## Li2NbBiO6 [R-3], -1% biaxial strain in the (11-20) plane
PET-MAD-S 1.6 (machine-learned potential) results
volume: 11 Å3/atom

## PbTa2O6 [R3]
MACE-MPA-0 (machine-learned potential) results
remark: without LO-TO splitting
highest optical phonon frequency at Γ: 879 1/cm

## Sc4YN5 [C2/m], ε_biax = -1.5% in the (010) plane
GGA-PBE results
maximum first-shell Y–neighbour separation r_max: 2.352 Å
strain along the (010) plane normal: 0.733 %

## Ti2SrBaO6 [P4/mmm]
SCAN results
CBM effective mass: 0.62 m₀

## RbNbF3 [Pm-3m], at 12 GPa
r²SCAN results
volume: 14 Å3/atom

## PbCdSSe [R3m], +1.5% biaxial strain in the (0001) plane
r²SCAN+rVV10 results
volume: 25 Å3/atom

## Hf3N4 [I-43d]
LDA results
polycrystalline shear modulus in the Voigt-Reuss-Hill approximation: 16.64 GPa
E_Hill: 47.88 GPa
elastic constant C11: 133.4 GPa
elastic constant C12: 129.0 GPa
elastic constant C44: 45.39 GPa

## Y2O3 [R3m], at 2 gigapascals
GGA-PBEsol results
mass per unit volume: 5.110 g/cm³
average distance from each atom to its closest neighbor: 2.186 Å
minimum pair distance r_min around Y sites: 2.138 Å
experiment: Y2O3 (cubic, Ia-3) at ambient pressure: density 5.03 g/cm³ (theoretical density)

## MgSiO3 [C2/m]
rigid-ion Morse (force field) results
remark: without LO-TO splitting
highest optical phonon frequency at Γ: 983 1/cm
experiment: MgSiO3 (R-3): highest zone-centre phonon 802 cm⁻¹ (powder, 293 K, Raman spectroscopy)

## ordered Ge0.5Sn2.5N4 [Pm], ε_biax = +2% in the (001) plane
GGA-PBE results
maximum first-shell Ge–neighbour separation r_max: 1.989 Å
strain along the (001) plane normal: -1.750 %

## PbLaLiP2 [Pmmm]
PET-MAD-S 1.6 (machine-learned potential) results
heat of formation: -0.8 eV/atom

## MnTb3B7 [Cmcm]
GGA-PBE results
volume: 12 Å3/atom

## TiCuRbN2 [P-4m2], -3% [100] uniaxial strain
r²SCAN results
volume: 16 Å3/atom

## ZrSiO4 [I41/amd], +3% biaxial strain in the (100) plane, other dimensions held
HSE06@PBE results
calculated minimum direct energy gap: 6.708 eV

## ordered Cd0.5Zn0.5S [R3m]
GGA-PBEsol results
volume: 22 Å3/atom

## ordered Mg0.5Cd0.5S [R3m], ε_biax = +2% in the (0001) plane
GGA-PBEsol results
frequency of the lowest Γ-point optical mode (negative values denote imaginary frequencies): 61.45 1/cm